Simulation summary

| Crystal | Space group | System | Functional | Remark | Result | lab value |
|---|---|---|---|---|---|---|
| stishovite (silicon(IV) oxide) | P4<sub>2</sub>/mnm, no. 136 | applied [001]–[100] shear of +3.6% | HSE06@PBE | - | calculated minimum direct band gap 7.129 eV | unstrained SiO2 (P42/mnm): optical gap 8.75 eV (single crystal, 290 K, optical absorption threshold) |
| N4 Nb3 Ta1 | R-3m, no. 166 | at p = 5 GPa | DFT (r2SCAN) | - | lattice parameter a 3.106 angstrom; length of lattice vector c 30.33 angstrom; ρ 10.14 g/cc; average distance from each atom to its closest neighbor 2.183 angstrom; minimum first-shell distance around N 2.165 angstrom; longest N bond length in the first coordination shell 2.224 angstrom | - |
| Ge2 Ni3 Ru1 Si2 | Pm, no. 6 | - | MACE-MPA-0 (machine-learned potential) | - | polycrystalline shear modulus in the Voigt-Reuss-Hill approximation 70.38 GPa; aggregate Young's modulus Y (VRH) 182.9 GPa; Hill-averaged Poisson ratio 0.299; polycrystalline longitudinal sound velocity 5.746 km/s; aggregate shear-wave velocity V<sub>S</sub> 3.074 km/s; Debye temperature Θ<sub>D</sub> from the average sound velocity 431.0 K | - |
| Co2 Hf1 | Fd-3m, no. 227 | keeping the TiCo<sub>2</sub> lattice | DFT (PBEsol) | - | magnetization M 0.00 μB per atom | - |
| C2 Mo1 Zr1 | P4/mmm, no. 123 | - | DFT (PBEsol) | - | DOS within ~0.2 eV of E<sub>F</sub> 0.418 states/eV per atom; ⟨v<sub>F</sub>⟩ 6.325 10⁵ m/s | - |
| AlAs | Pa-3 | - | GFN1-xTB (tight binding) | - | volume per atom 19.4 Å³/atom | AlAs (F-43m): volume 22.67 Å³/atom (diffraction) |
| vacancy-ordered double perovskite Cs₂PdI₆ | - | under uniaxial strain of +2% in the [110] direction | r2SCAN+D3(BJ) | - | lowest zone-centre optic mode frequency (negative when imaginary) 17.95 cm^-1 | - |
| titanium orthosilicate (TiSiO<sub>4</sub>) | P6<sub>3</sub>mc, no. 186 | - | DFT (PBE) | - | calculated minimum direct band gap 3.910 eV | - |
| Mo3 Nb1 W2 | Cmm2, no. 35 | (010) in-plane biaxial strain of -1.5% | PET-MAD-S 1.6 (machine-learned potential) | - | strain-induced change in total energy 7.805 meV/atom; mean in-plane normal stress in the tension-positive convention -5.250 GPa | - |
| δ′-dititanium nitride | - | (001) in-plane biaxial strain of +3% | GFN1-xTB (tight binding) | - | volume per atom 12.4 Å³/atom | unstrained Ti2N (I41/amd): volume 12.58 Å³/atom (diffraction) |
| Al2GeSiO7 | Cm | +1% biaxial strain in the (001) plane, other dimensions held | rigid-ion Morse (force field) | - | strain-induced change in total energy 2.796 meV/atom; mean in-plane normal stress in the tension-positive convention 4.258 GPa | - |
| In8 S4 Se1 Te3 | Cmm2, no. 35 | under uniaxial strain of +1.5% in the [001] direction, other dimensions fixed | DFT (PBEsol) | - | strain-induced change in total energy 0.633 meV/atom; tension-positive uniaxial stress 0.557 GPa | - |
| TaAg3 | Pm-3m | +3% uniaxial strain along [111] | LAK | - | DOS within ~0.2 eV of E<sub>F</sub> 1.630 states/eV per atom | - |
| AgInTe2 | P-4m2 | - | PBE+D3(BJ) | without LO-TO splitting | highest Γ-point phonon frequency 172 cm^-1 | AgInTe2 (I-42d): highest zone-centre phonon 168 cm⁻¹ (far-infrared reflectivity) |
| C6 Pb1 Si3 | R3m, no. 160 | - | rev-vdW-DF2 | - | ρ 5.390 g/cc; average distance from each atom to its closest neighbor 1.833 angstrom; lattice parameter a 2.805 angstrom; length of lattice vector c 49.32 angstrom; Pb-site bond length averaged over the 4 nearest neighbours 2.633 angstrom | - |
| Cd4 Mg4 S5 Se3 | R3m, no. 160 | keeping the Mg<sub>4</sub>Zn<sub>4</sub>S<sub>5</sub>Se<sub>3</sub> lattice | DFT (PBE) | - | m<sub>h</sub>* (harmonic average over directions) 0.447 m₀ | - |
| Se4 V1 W1 | P-6m2, no. 187 | - | PBE+D3(BJ) | - | ρ 7.796 g/cc; average distance from each atom to its closest neighbor 2.508 angstrom; lattice parameter a 3.285 angstrom; length of lattice vector c 12.55 angstrom; V-site bond length averaged over the 6 nearest neighbours 2.480 angstrom | - |
| As5 Ga1 In5 P1 | P3m1, no. 156 | - | PET-OMat-S+D3(BJ) (machine-learned potential) | - | second-order elastic constant C<sub>44</sub> 24.01 GPa; Hill-averaged Poisson ratio 0.292; H<sub>V</sub> (empirical estimate) 4.115 GPa; polycrystalline longitudinal sound velocity 4.165 km/s; aggregate shear-wave velocity V<sub>S</sub> 2.257 km/s; Debye temperature Θ<sub>D</sub> from the average sound velocity 249.5 K | - |
| Fe5 Mn3 | Cmm2, no. 35 | - | PET-OMat-S (machine-learned potential) | - | bulk elastic modulus 158 GPa | - |
| Ga3InN4 | I4/mmm | on the lattice of Sc3InN4 | HSE03 | - | calculated band-gap energy 0.00 eV | Ga3InN4 (alloy, P63mc): band gap 2.55 eV (film, 105 nm, 295 K, optical transmission) |
| Ge1 O12 Si4 Sn1 | C2, no. 5 | (001) in-plane biaxial strain of +2% | rigid-ion Morse (force field) | - | volume per atom 14.8 Å³/atom | - |
| Br1 P1 Zn2 | R3m, no. 160 | applied [11-20]–[1-100] shear of +1.12% | vdW-DF-cx | doubtful: the gap is so narrow that the bands may be crossed or inverted | calculated minimum direct band gap 0.084 eV | - |
| HfZrTi2Se8 | Pmm2 | - | MACE-MPA-0+D3(BJ) (machine-learned potential) | without LO-TO splitting | highest Γ-point phonon frequency 257 cm^-1 | - |
| S3 Si1 Zn1 | R3c, no. 161 | -1% uniaxial deformation along [0001] | PET-OMat-S (machine-learned potential) | - | strain-induced change in total energy 0.570 meV/atom; tension-positive uniaxial stress -1.087 GPa | - |
| Nb1 Ni1 O3 | P1, no. 1 | - | DFT (r2SCAN) | - | magnetization M 0.20 μB per atom | - |
| zinc tin trioxide (ZnSnO<sub>3</sub>) | Ibam, no. 72 | - | MACE-MPA-0 (machine-learned potential) | - | E<sub>form</sub> -1.49 eV per atom | - |
| Pb3SnO4 | I4mm | - | DFT-LDA | - | volume per atom 18.8 Å³/atom | - |
| La1 Rb1 S2 | R-3m, no. 166 | (0001) in-plane biaxial strain of +1% | PET-OMat-S (machine-learned potential) | - | lowest zone-centre optic mode frequency (negative when imaginary) 61.74 cm^-1 | - |
| corundum-type indium sesquioxide | - | - | DFT (PBEsol) | - | volume per atom 12.8 Å³/atom | volume 12.61 Å³/atom (diffraction) |
| Pt2 Si3 | P6<sub>3</sub>/mmc, no. 194 | (0001) in-plane biaxial strain of +0.8% | PET-MAD-S 1.6 (machine-learned potential) | - | volume per atom 16.1 Å³/atom | - |
| AuAg2 | P-3m1 | - | DFT (PBEsol) | - | lattice parameter a 2.877 angstrom; length of lattice vector c 7.007 angstrom; ρ 13.64 g/cc; average distance from each atom to its closest neighbor 2.855 angstrom | - |
| N2 Sc1 Ti1 | Pmmn, no. 59 | - | DFT (r2SCAN) | doubtful: it includes the strain energy of another functional's geometry | E<sub>form</sub> -2.09 eV per atom | - |